| compound | symmetry | system | theory | calculated band-gap energy [eV] | lab value |
|---|---|---|---|---|---|
| NaBiO2 | C2/c | -1.5% uniaxial strain along [001] | HSE06@PBE | 2.0 | - |
| TaWCN | R3m | on the lattice of TaNbCN | WC | 0.0 | - |
| MnTe$_{2}$ | Pa$\bar{3}$, no. 205 | same cell size and shape as RuTe$_{2}$ | PBE | 0.0 | - |
| SnGeS3Se | P1 | -1.5% biaxial strain in the (001) plane | HSE06@PBE | 2.8 | - |
| Al2AsSb | R3m | -1.5% biaxial strain in the (0001) plane | HSE06@PBE | 1.0 | - |
| CsAuBr3 | C2/m | on the lattice of RbAuBr3 | HSE06 | 1.2 | unstrained CsAuBr3 (I4/mmm): band gap = 1.6 eV |
| SnPbO3 | Amm2 | -3.6% biaxial strain in the (001) plane | GW (G0W0@PBE) | 3.3 | unstrained SnPbO3 (Fd-3m): band gap = 2.8 eV (powder, UV-vis diffuse reflectance) |
| ScMg$_{2}$Se$_{3}$F | P$\bar{6}$m2, no. 187 | +1.5% equibiaxial strain in (0001) | HSE06 | 2.6 | - |
| ZrTiO$_{4}$ | Cmmm, no. 65 | - | PBEsol | 2.2 | ZrTiO4 (alloy, Pbcn): band gap = 3.65 eV (diffuse reflectance at room temperature) |
| PbHgSSe | P3m1 | on the lattice of CdHgSSe | PBE | 0.2 | - |
| BrF$_{3}$ | Cmc2$_{1}$, no. 36 | - | GW (G0W0@PBE) | 5.1 | - |
| ZrCu | Pm$\bar{3}$m, no. 221 | +1.5% biaxial strain in (001), no Poisson relaxation | TPSS | 0.0 | - |